In the lab, unstrained Sb2Se2Te (R3m) shows a volume of 28.79 Å³/atom (diffraction). LDA predicts that Sb2Se2Te in R3m (+2.4% uniaxial strain along [1-100]) has a volume of 27.4 Å³/atom.
r2SCAN+D3(BJ) predicts that tetragonal ordered Cd0.25Zn0.75Te in P-4m2 (biaxially strained by +0.8% in the (001) plane) has a calculated bandgap energy of 1.53 eV.
MACE-MPA-0 (machine-learned potential) gives tetragonal Sc3Pd2Ni in P4/mmm a wavenumber of the lowest-lying optical phonon at the Brillouin zone centre (negative if imaginary) of 74.06 1/cm.
SCAN predicts that trigonal GaB2P3 in P3m1 (biaxially strained by +1.6% in the (0001) plane) has a volume of 14.8 Å³/atom.